{"formula": "V2WCr2", "sg": "R-3m", "xc": "LDA", "DOS near E_F (about ±0.2 eV) [states/eV per atom]": 0.597}
{"formula": "HfMnC", "sg": "P-62m", "xc": "rSCAN", "remark": "doubtful: it includes the strain energy of another functional's geometry", "formation enthalpy [eV/atom]": -0.33}
{"formula": "MoPdNi2Ge2", "sg": "P4mm", "case": "+5.4% shear strain between [110] and [001]", "xc": "r²SCAN", "mean nearest-neighbour (NN) spacing [Å]": 2.414, "minimum first-shell distance around Ge [Å]": 2.359, "distance from germanium to the furthest atom in its first coordination sphere [Å]": 2.660}
{"formula": "Ta4Al2CN", "sg": "P-31m", "xc": "PET-OMat-S (machine-learned potential)", "bulk modulus [GPa]": 184}
{"formula": "cinnabar (HgS)", "sg": "P3221", "xc": "vdW-DF", "atomic volume [A^3/atom]": 24.2, "observed": "volume = 23.55 Å³/atom (diffraction)"}
{"formula": "C20H16Br2", "sg": "P-1", "case": "(001) biaxial strain, ε = +1.5%", "xc": "HISS", "effective mass of electrons [m_0]": 1.74}
{"formula": "nickel tantalate", "sg": "P-421m", "xc": "r²SCAN", "density ρ [g/cc]": 8.376, "mean nearest-neighbour (NN) spacing [Å]": 1.922, "cell parameter a [Å]": 4.716, "unit-cell edge length c [Å]": 9.209}
{"formula": "SbNO2F6", "sg": "Cmmm", "xc": "TASK", "remark": "doubtful", "hole eff. mass (directional harmonic avg.) [m_0]": 4.766}
{"formula": "antifluorite potassium hexachlororhenate", "sg": "Fm-3m", "case": "+3% axial strain in the [001] direction", "xc": "evGW@r²SCAN", "remark": "not the ground state", "theoretical energy band gap [eV]": 4.74}
{"formula": "InHf5N4", "sg": "C2/m", "xc": "r²SCAN", "⟨d⟩ from the In site to its 6 NNs [Å]": 2.281}
{"formula": "Pb3Cl4Br2", "sg": "P-3m1", "xc": "HSE06", "elastic constant C33 [GPa]": 31.79, "elastic constant C44 [GPa]": 17.60, "ν (Hill average)": 0.368, "longitudinal wave velocity of the polycrystalline aggregate [km s⁻¹]": 2.850, "v_t (polycrystal) [km s⁻¹]": 1.304, "Debye temperature from elastic constants [K]": 140.1}
{"formula": "Nb6Cr", "sg": "C2/m", "case": "(010) biaxial strain, ε = +1%", "xc": "r²SCAN", "cell parameter a [Å]": 10.34, "b [Å]": 3.195, "unit-cell edge length c [Å]": 7.381, "density ρ [g/cc]": 8.410, "mean nearest-neighbour (NN) spacing [Å]": 2.732, "minimum first-shell distance around Nb [Å]": 2.693}
{"formula": "GdOH", "sg": "R-3m", "case": "+1.5% biaxial strain in the (0001) plane", "xc": "GGA-PBEsol", "cell parameter a [Å]": 3.852, "unit-cell edge length c [Å]": 18.49, "density ρ [g/cc]": 7.306, "mean nearest-neighbour (NN) spacing [Å]": 2.304, "minimum first-shell distance around O [Å]": 2.288, "distance from oxygen to the furthest atom in its first coordination sphere [Å]": 2.313}
{"formula": "Ti4AlN3", "sg": "P63/mmc", "case": "(0001) biaxial strain, ε = -1.2%", "xc": "GFN1-xTB (tight binding)", "strain energy per atom [meV/atom]": 3.425, "⟨σ_∥⟩ (tension positive) [GPa]": -4.661}
{"formula": "NbMoInC", "sg": "P-3m1", "xc": "r²SCAN+SOC", "DOS near E_F (about ±0.2 eV) [states/eV per atom]": 0.503}
{"formula": "Li2MgNi3H9", "sg": "P-3m1", "case": "(0001) biaxial strain, ε = +3%", "xc": "HSE06", "DOS near E_F (about ±0.4 eV) [states/eV per atom]": 0.111}
{"formula": "Sr2SnO4", "sg": "P21/c", "case": "-0.8% uniaxial strain along [010]", "xc": "SevenNet-0 (machine-learned potential)", "atomic volume [A^3/atom]": 17.1}
{"formula": "SrAg6F8", "sg": "R-3", "xc": "PET-MAD-S 1.6 (machine-learned potential)", "remark": "without LO-TO splitting", "highest-frequency Γ mode without LO–TO splitting [cm-1]": 376}
{"formula": "InGaSb2", "sg": "P-4m2", "xc": "HSE06", "theoretical energy band gap [eV]": 0.00, "observed": "Ga0.5In0.5Sb (alloy, F-43m): band gap = 0.43 eV"}
{"formula": "In2AsSb", "sg": "Ima2", "xc": "r²SCAN", "energy relative to the R3m ordering [meV/atom]": -2.070}
{"formula": "CsCl-type yttrium phosphide", "xc": "HSE06", "theoretical energy band gap [eV]": 0.00, "observed": "YP (Fm-3m): band gap = 1.0 eV"}
{"formula": "K2GeI6", "sg": "I4/m", "xc": "SevenNet-l3i5 (machine-learned potential)", "remark": "doubtful: the cell is unstable against strain in DFT", "bulk modulus [GPa]": 8}
{"formula": "Li4Cu5", "sg": "I4/mmm", "xc": "MACE-MPA-0 (machine-learned potential)", "formation enthalpy [eV/atom]": -0.04}
{"formula": "CuNi2In", "sg": "I-4m2", "xc": "rMS-RPBEl", "theoretical energy band gap [eV]": 0.00}